Computed values

crystal & symmetry & system & lab value & method & result \\
\hline
W3Mn & R-3m & - & - & PBE & enthalpy of formation 0.10 eV per atom \\
trigonal Al$_{3}$P$_{2}$As & P3m1, no. 156 & (0001) in-plane biaxial strain of -3.6% & - & PBE & calculated energy band gap 0.88 eV \\
monoclinic TiTa$_{5}$C$_{6}$ & C2/m, no. 12 & (001) in-plane biaxial strain of -1.5% & - & r2SCAN & maximum distance from Ti to its first-shell neighbors 2.194 Å; out-of-plane strain ε$_{⊥}$ for the (001) orientation 1.006 % \\
trigonal ReTa$_{2}$NbTe$_{8}$ & P3m1, no. 156 & - & - & optB88-vdW & cell volume per atom 28.5 Å³ per atom \\
KBiZrTiO6 & Cm, monoclinic & - & - & MACE-MPA-0 (machine-learned potential) & B$_{0}$ 62 GPa \\
cubic GeS & Fm$\bar{3}$m, no. 225 & at p = 5 GPa & GeS (Pnma) at ambient pressure: volume 20.54 Å³/atom (diffraction) & MS2 & cell volume per atom 18.3 Å³ per atom \\
hexagonal SbTaS$_{2}$Se$_{2}$ & P$\bar{6}$m2, no. 187 & -1% axial strain in the [11$\bar{2}$0] direction & - & PBE+D3(BJ) & mean lateral strain ε$_{lat}$ 0.245 % \\
TaWTe4 & - & sheet & - & PBE & average nearest-neighbour interatomic distance 2.754 Å; thickness d from the bottommost to the topmost atom 3.808 Å; lattice parameter a 3.606 Å; lattice parameter b 6.248 Å; ⟨d⟩ from the Te site to its 3 NNs 2.777 Å \\
monoclinic ordered Ga$_{0.5}$Al$_{0.5}$N & Cm, no. 8 & - & - & PBEsol & density 4.745 g/cm^3; average nearest-neighbour interatomic distance 1.905 Å; lattice parameter a 11.55 Å; lattice parameter b 3.147 Å; c lattice constant 7.457 Å; conventional unit cell angle β 105.0 ° \\
tetragonal HfTiCrN$_{3}$ & I4mm, no. 107 & - & - & PBEsol & cell volume per atom 9.9 Å³ per atom \\
Ge6SSe5 & P2/m & - & - & PBE & enthalpy of formation -0.21 eV per atom \\
trigonal VScF$_{6}$ & P$\bar{3}$1m, no. 162 & - & - & r2SCAN & D(E) averaged from about 0.2 eV below to about 0.2 eV above E$_{F}$ 0.702 states/eV per atom; spin polarization ratio near the Fermi energy 100 %; largest single-site spin moment (m$_{max}$) 1.533 μB \\
orthorhombic AuLa$_{4}$LiO$_{8}$ & Cmmm, no. 65 & - & volume 14.80 Å³/atom (diffraction) & r2SCAN+D3(BJ) & cell volume per atom 14.5 Å³ per atom \\
LiF & Fm-3m & - & band gap 13.7 eV (single crystal, optical absorption) & GW (G₀W₀@PBE) & calculated energy band gap 13.85 eV \\
VWSe$_{4}$ & - & nanosheet & - & vdW-DF-C09 & E$_{vac}$ − E$_{F}$ 5.59 eV \\
Cd3SSeTe & P3m1 & - & - & PET-OMat-S (machine-learned potential) & c$_{44}$ 13.32 GPa; polycrystalline Poisson's ratio ν (Hill average) 0.341; longitudinal sound speed in the polycrystalline material 3.461 km s⁻¹; v$_{t}$ (polycrystal) 1.698 km s⁻¹; θ$_{D}$^el 181.5 K \\